Computed values

compound & symmetry & system & experiment & functional & remark & result \\
\hline
aluminum phosphide AlP & No. 44 & neutral Cu in an interstitial position, biaxially strained by +0.8% in the (110) plane, supercell of 32 atoms, aluminum-rich & - & PET-MAD-S 1.6 (machine-learned potential) & - & ΔEf 0.98 eV \\
Rh3Si2 & P-3m1 & neutral Si-on-Rh antisite (11-fold site), 30-atom cell, Si-rich & - & PBEsol & - & ΔEf 1.14 eV \\
InGa₂SbAs₂ & No. 156 & neutral Ga on the As site (next to 3 Ga and 1 In), relative to the pure elements, supercell of 24 atoms & - & PBE+D3 & - & ΔEf 1.38 eV \\
Si2CGe & Cm & - & - & PBEsol & - & heat of formation 0.30 eV per atom \\
Mn2P & P-62m & S substituting for P (site 1 of 2), 1 in 9 & - & PBE & - & lattice constant a 6.075 Å; unit-cell parameter c 3.267 Å; average of the 9 shortest interatomic distances from the doping site 2.435 Å; change in cell volume per atom 0.374 % \\
manganese sulfide MnS & No. 166 & N on the S site, 1 out of 14 & - & PBEsol & - & lattice constant a 3.513 Å; unit-cell parameter c 8.506 Å; average of the 6 shortest interatomic distances from the doping site 2.031 Å; change in cell volume per atom -5.006 % \\
hafnium carbide HfC & No. 186 & neutral Hf vacancy defect (site 2 of 2), C-rich environment, 32 atoms per supercell & - & revPBE & doubtful: it includes the strain energy of another functional's geometry & ΔEf 7.39 eV \\
Ti₄Ni₄Ge₂PtSi & No. 6 & - & - & r2SCAN & - & electronic DOS in a window of about ±0.4 eV centered on the Fermi energy 0.675 states/eV per atom \\
hafnium titanium carbide HfTiC & No. 65 & (100) face, film 7.1 angstroms in thickness & - & PBE & - & work function φ 3.40 eV \\
intermetallic RhCo(112̄0) & No. 166 & film 7.9 angstroms in thickness & - & PBEsol & - & electronic DOS in a window of about ±0.2 eV centered on the Fermi energy 1.504 states/eV per atom; spin polarisation near the Fermi level -28.68 %; max. atomic spin moment ms 1.975 Bohr magnetons \\
TaPO₅ & No. 129 & - & - & B3LYP & - & computed band-gap energy 5.70 eV \\
K₄HfCS₆(010) & No. 44 & film 11.3 angstroms in thickness & - & r2SCAN & - & electron affinity χ 3.02 eV \\
magnesium titanium tin oxide Mg₂TiSnO₆ & No. 146 & - & - & LDA & - & mh* (harmonic average over directions) 1.567 m_0; highest zone-center phonon frequency of the computed cell 693.2 cm⁻¹; MgSnO₃–MgTiO₃ mixing energy (R3̄ endmembers as reference) 29.19 meV/atom \\
antiperovskite Ca₃AuN & - & C on the N site, x_C = 25% & - & r2SCAN+D3(BJ) & - & electronic DOS in a window of about ±0.4 eV centered on the Fermi energy 0.528 states/eV per atom \\
orthorhombic LaTaO₄ & - & P on the O site (site 3 of 4), 1 out of 16 & - & PBE & - & lattice constant a 3.949 Å; lattice constant b 14.77 Å; unit-cell parameter c 5.867 Å; average distance from the dopant atom to the nearest neighboring atom 2.516 Å; change in cell volume per atom 1.315 % \\
barium magnesium germanide BaMgGe & - & (100) film, around 12 Å in thickness & - & PBE & - & work function φ 2.94 eV \\
intermetallic Ni₂MnGa(100) & No. 139 & film 7.5 angstroms in thickness & - & MACE-MPA-0 (machine-learned potential) & - & surface energy σ 1.79 J m⁻² \\
ordered Ga₀.₅Al₀.₅As₀.₅Sb₀.₅(112̄0) & No. 156 & film 8.4 angstroms in thickness & - & PBE & - & surface energy σ 0.41 J m⁻² \\
orthorhombic FeB₄(010) & - & film 7.9 angstroms in thickness & - & PBE & doubtful: it includes the strain energy of another functional's geometry & surface energy σ 3.53 J m⁻² \\
β-GaSe & No. 194 & sheet, 3 monolayers & GaSe (P-6m2): ionisation energy = 5.4 eV (ultraviolet photoemission in ultrahigh vacuum) & HSE06@PBE & - & ionization potential (IP) 5.71 eV \\
ordered Ba₀.₅Sr₀.₅TiO₃ & No. 99 & neutral O vacancy defect (site 4 of 4), relative to the pure elements, supercell of 30 atoms & - & PBE & - & ΔEf 5.39 eV \\
WVS₂Te₂ & No. 187 & Sb on the Te site, x_Sb = 25% & - & LDA & - & electronic DOS in a window of about ±0.4 eV centered on the Fermi energy 0.442 states/eV per atom; spin polarisation near the Fermi level -6.30 %; net spin magnetic moment per cell 0.745 Bohr magnetons; max. atomic spin moment ms 0.518 Bohr magnetons \\
BiSbTe₃ & - & neutral Bi on the Sb site in a sheet, 20-atom simulation cell & - & PBEsol & - & computed maximum gap around the Fermi energy 0.848 eV; computed occupied-unoccupied gap 0.848 eV \\
β-Ga₂O₃ & - & - & formation enthalpy = -1090 kJ/mol, or -2.25 eV/atom & PBEsol+D3(BJ) & doubtful: it includes the strain energy of another functional's geometry & heat of formation -1.99 eV per atom \\
intermetallic CoNi₄ & No. 12 & - & - & r2SCAN & - & net magnetic moment μ 0.92 μB/atom \\
Ti2NbAl3 & P-3m1 & (10-10) surface, 15.6 Å film & - & PBEsol & - & electronic DOS in a window of about ±0.2 eV centered on the Fermi energy 0.784 states/eV per atom \\
ReSSe & P-1 & sheet, 1 layer & bulk ReSSe (alloy, P-1): optical gap = 1.39 eV (exciton peak in optical absorption) & HSE06@PBE & - & computed band-gap energy 1.91 eV \\
wurtzite InN & P63mc & (11-20) surface, 7.1 Å film & - & PET-OMat-S (machine-learned potential) & - & surface energy σ 1.26 J m⁻² \\
SiGe & Cm & neutral Si vacancy (site 1 of 6), 36-atom cell & - & PBEsol & - & average displacement of first-nearest-neighbor atoms away from the defect site -0.345 Å; greatest distance moved by any host atom 0.689 Å \\
intermetallic CoNi₂Cu₂ & No. 139 & - & - & optB88-vdW & - & computed band-gap energy 0.00 eV \\
zirconium vanadium nitride ZrVN₂ & No. 166 & (101̄0) face, film 4.5 angstroms in thickness & - & PBEsol & - & surface energy σ 2.51 J m⁻² \\
MgCdGe2P4 & I-4 & - & - & PBEsol+D3 & - & cell volume per atom 21.9 Å3/atom \\